[PET-OMat-S (machine-learned potential)] CoHfPt2Si4 (Pm, #6): volume = 15.3 Å³/atom
[rev-vdW-DF2] C3PbSi3Sn (P3m1, #156), on the lattice of GeSi3C3Sn: mean distance to the nearest neighbour = 2.002 Å, mean distance from the Pb site to its first shell of neighbours = 2.808 Å
[r2SCAN] InN6Sc5 (P2/m, #10), +2% uniaxial strain along [010]: volume = 11.7 Å³/atom
[PBEsol] B2BaO6Zr (R-3, #148), -1% biaxial strain in the (0001) plane: volume = 13.0 Å³/atom; vs measured: unstrained B2BaO6Zr (R3c): volume = 13.07 Å³/atom (diffraction)
[PBE] Au2AlPbO4 (P-6m2), +3% biaxial strain in the (0001) plane: density of states within about 0.4 eV of the Fermi level = 0.240 states/eV per atom, energy relative to the unstrained cell = 9.600 meV/atom, mean in-plane stress, positive in tension = 3.652 GPa
[PBE] Ba3O9Ti2Zr (Amm2, #38): energy of formation = -3.18 eV/atom
[PET-MAD-S 1.6 (machine-learned potential)] Ag2TaNbO6 (R3): volume = 12.1 Å³/atom
[PBE] Ba2O9SrTi3 (Pmm2, #25) (remark: doubtful: the cell's symmetry or starting geometry may have kept it from a lower structure): mean distance to the nearest neighbour = 2.078 Å, shortest distance from Sr to its first shell of neighbours = 2.668 Å, longest distance from Sr to its first shell of neighbours = 3.472 Å
[PBEsol] Hg4SSeTe2 (Pm, #6): mean distance from the Hg site to its 4 nearest neighbours = 2.721 Å
[PET-OMAD-S+D3(BJ) (machine-learned potential)] Li3N (P6/mmm, #191) (remark: without LO-TO splitting): top optical phonon = 758 cm-1
[HSE06@PBE] CsAsF6 (R-3), on the lattice of CsSbF6: calculated band gap = 8.10 eV
[PBEsol] CdS (P63mc): hole mass (harmonic mean over directions) = 0.286 m_e; vs measured: CdS (phase not stated): hole mass = 0.8 m_e (weighted average)